Simulation summary

We ran PBE+D3(BJ) on 2H-WSe₂ and found that its static dielectric constant ε0 is 13.3. Experiment gives WSe2 (P63/mmc) a static permittivity of 16 (in the basal plane).

When Cd₂Mg₂Se₃Te [P3m1, No. 156] (+2.4% biaxial strain parallel to (0001)) is calculated with PBE, the length of lattice vector a is 4.511 Å, the lattice constant c is 14.02 Å, the crystallographic density Dx is 4.287 g/cm^3, the average nearest-neighbor distance is 2.661 Å, the shortest Te nearest-neighbour distance is 2.786 Å and the distance from tellurium to the furthest atom in its first coordination sphere is 2.872 Å.

When the magnesium chromium nickel boride Mg₂CrNi₅B₂ [P4/mbm, No. 127] is calculated with PBE, the length of lattice vector a is 8.742 Å and the lattice constant c is 2.930 Å.

When the gallium aluminum phosphide Ga₄AlP₅ [Imm2, No. 44] is calculated with PBE, the length of lattice vector a is 3.896 Å, the cell parameter along the b axis is 19.46 Å, the lattice constant c is 5.501 Å, the crystallographic density Dx is 3.669 g/cm^3, the average nearest-neighbor distance is 2.381 Å and the shortest Al nearest-neighbour distance is 2.379 Å.

When the zirconium titanium selenide ZrTiSe₄ [I4̄m2, No. 119] is calculated with GFN1-xTB (tight binding), the theoretical E_gap is 0.00 eV.

We ran PBE on the cadmium zinc telluride Cd₂ZnTe₃ [P3m1, No. 156] (ordered, space group P3m1, 33% unlike pairs) and found that its length of lattice vector a is 4.564 Å, its lattice constant c is 22.62 Å, its crystallographic density Dx is 5.479 g/cm^3 and its average nearest-neighbor distance is 2.772 Å.

We ran PBE+D4 on a sheet of Ga₄TeSe₂S and found that its directional harmonic mean hole mass ⟨1/mh*⟩⁻¹ is 0.209 m₀.

We ran LDA (VWN) on SiGe [P3m1, No. 156] (at 3 GPa) and found that its theoretical direct gap Eg,dir is 0.804 eV.

When the tantalum niobium nitride TaNbN [P4/nmm, No. 129] (-1% biaxial strain parallel to (110)) is calculated with PBEsol, the average DOS within approximately ±0.2 eV of the Fermi level is 0.512 states/eV per atom, the ΔE vs. the undeformed cell is 4.415 meV per atom and the mean in-plane stress (negative in compression) is -5.572 GPa.

We ran PBEsol on the scandium gallium nitride Sc₂GaN₃ [Immm, No. 71] and found that its formation energy is -1.42 eV/atom.

We ran HSE06 on the aluminum germanide Al₄Ge [R3̄m, No. 166] and found that its theoretical E_gap is 0.68 eV.

When SnGe₃O₈ [C2/m, No. 12] (in the SnSi₃O₈ lattice) is calculated with PBEsol, the theoretical direct gap Eg,dir is 2.954 eV.

When Nb₂CN [P4/mmm, No. 123] (+1% biaxial strain parallel to (001)) is calculated with r²SCAN, the mean atomic volume is 11.2 Å3/atom.

We ran r2SCAN+D3(BJ) on rhombohedral WS₂ (uniaxial [0001] strain of +1%) and found that its theoretical direct gap Eg,dir is 1.987 eV. Measurements on unstrained WS2 (3R, R3m) find a smallest direct gap of 2.06 eV (77 K, A exciton transition energy, exciton binding not added).

When Hf2TiSe6 [R-3] is calculated with LDA (remark: doubtful), the average DOS within approximately ±0.2 eV of the Fermi level is 0.166 states/eV per atom.

We ran PBEsol on the cobalt zirconium silicide Co₂ZrSi₂ [I4/mmm, No. 139] (under biaxial strain of +2% in the (001) plane, other dimensions fixed) and found that its average nearest-neighbor distance is 2.385 Å, its shortest Zr nearest-neighbour distance is 2.925 Å and its distance from zirconium to the furthest atom in its first coordination sphere is 3.056 Å.

When the zinc manganese oxide ZnMn₃O₇ [R3̄, No. 148] (+2% biaxial strain parallel to (0001)) is calculated with MACE-MPA-0 (machine-learned potential), the ΔE vs. the undeformed cell is 9.154 meV per atom and the mean in-plane stress (negative in compression) is 6.243 GPa.

When MnSrCO₂ [Pmmm, No. 47] (uniaxial [100] strain of +2%) is calculated with r²SCAN, the average DOS within approximately ±0.4 eV of the Fermi level is 0.143 states/eV per atom and the maximum local spin moment is 2.666 μB.

When the titanium molybdenum nitride TiMoN₂ [P6̄, No. 174] (under biaxial strain of +4.5% in the (0001) plane, other dimensions fixed) is calculated with PBEsol, the average DOS within approximately ±0.4 eV of the Fermi level is 0.211 states/eV per atom, the ΔE vs. the undeformed cell is 83.98 meV per atom and the mean in-plane stress (negative in compression) is 26.85 GPa.

When a sheet of GeSb₂SeTe₃ (uniaxially strained by -0.5% along a shortest lattice vector) is calculated with PBEsol (remark: doubtful: the k-points may have missed a band edge, or a crossing of bands), the theoretical E_gap is 0.22 eV.

We ran LDA on Bi2Te2Se [R-3m] (-4.5% biaxial strain in the (0001) plane, other dimensions held) (remark: without LO-TO splitting) and found that its highest-frequency Γ mode without LO–TO splitting is 169 cm-1. When unstrained Bi2Te2Se (R-3m) is measured, the highest zone-centre phonon is 154.7 cm⁻¹ (4 K, Raman scattering).

When the cadmium sulfide CdS [P6₃mc, No. 186] is calculated with PBEsol, the mean atomic volume is 24.8 Å3/atom. In experiments on CdS (F-43m), the volume is 24.81 Å³/atom (diffraction).

When Mg2Zn2S3Se [Pm] is calculated with PET-OMAD-S+D3(BJ) (machine-learned potential), the mean atomic volume is 21.0 Å3/atom.

When intermetallic KNa₃GdPb₆ [P6₃/mmc, No. 194] is calculated with PBE+U, the net spin moment is 0.68 μB/atom.